First-principles data

| Crystal | Symmetry | Case | Method | Calculated band gap by DD-RSH-CAM [eV] | experiment |
|---|---|---|---|---|---|
| cadmoselite (CdSe) | - | atoms: as cut | DD-RSH-CAM | 2.06 | band gap 1.7 eV (bulk) |
| Ba3In2O6 | I4/mmm | - | DD-RSH-CAM | 3.15 | band gap 2.8 eV (tetragonal, powder) |
| KBS2 | R-3c | - | DD-RSH-CAM | 5.09 | - |
| BeHgSi2P4 | I-4 | - | DD-RSH-CAM | 1.88 | - |